V2AlC MAX phase, -1.5% equibiaxial strain in (11-20), other strain components zero; r²SCAN; average nearest-neighbour interatomic distance 2.162 Å; smallest first-neighbour distance of aluminum 2.682 Å; largest Al–ligand distance in the first coordination shell 2.886 Å
Ta2CoRu5 (I4/mmm); r²SCAN; lattice parameter a 5.428 Å; lattice constant c 7.656 Å; calculated density 13.63 g/cm^3; average nearest-neighbour interatomic distance 2.710 Å; average distance from Ta to its 12 nearest neighbors 2.712 Å
tetragonal Ra2SrHf2O7 (I4/mmm); GGA-PBEsol; average ε∞ 4.510; long-wavelength refractive index n∞ averaged over polarisation directions 2.124; signed birefringence (nε − nω) -0.005
trigonal TlCdAsCl6 (P312), lattice parameters set to TlCdSbCl6 values; HSE; calculated minimum direct energy gap 4.027 eV
monoclinic ZrTaVSi6 (P2); SCAN+rVV10 (remark: doubtful: it includes the strain energy of another functional's geometry); E_f -0.43 eV per atom
tetragonal ZrPt2Zn (P4/mmm); HSE12s; C13 148.0 GPa; C33 296.1 GPa; C44 59.32 GPa; VRH Poisson's ratio 0.345; polycrystalline P-wave velocity 4.422 km s⁻¹; transverse sound velocity vt of the polycrystalline aggregate 2.153 km s⁻¹
Pd2AgB (R3m); r²SCAN; lattice parameter a 3.097 Å; lattice constant c 20.33 Å; calculated density 9.784 g/cm^3; average nearest-neighbour interatomic distance 2.307 Å
tetragonal Y4Sn2N (I4/mmm); GGA-PBEsol; C33 144.4 GPa; C44 22.02 GPa; VRH Poisson's ratio 0.291; polycrystalline P-wave velocity 4.689 km s⁻¹; transverse sound velocity vt of the polycrystalline aggregate 2.548 km s⁻¹; elastic-constant Debye temperature TD 292.0 K
1T-MnO2 (P-3m1); rVV10; cell volume per atom 10.7 Å3/atom [observed: MnO2 (P42/mnm): volume 9.26 Å³/atom (diffraction)]
orthorhombic KGaS3 (Cmc21); GGA-PBEsol; calculated energy band gap 0.84 eV
triclinic Al2Cl2IBr3 (P1); vdW-DF3-opt1; E_f -1.44 eV per atom
Ge3C (P3m1), -2.4% biaxial strain in the (10-10) plane; GGA-PBEsol (remark: doubtful); direction-averaged resistivity scaling figure of merit (ρ0λ) 29.08 10⁻¹⁶ Ω m²
SrPtWO6 (P312), on the lattice of BaPtWO6; HSE; calculated energy band gap 3.37 eV
orthorhombic Zn3TeS2 (I212121), biaxial ε∥ = +1%, (001) plane; r²SCAN; E_strain 1.494 meV/atom; mean in-plane stress σ∥ (positive = tensile) 1.167 GPa
tetragonal Fr5HCl4 (I4/m); GGA-PBEsol; electron effective mass m* 0.64 m_0
tetragonal Ta2Si (I4/mcm), biaxial ε∥ = +2.4%, (110) plane; PET-OMAD-S (machine-learned potential) (remark: without LO-TO splitting); top zone-centre optical mode 388 1/cm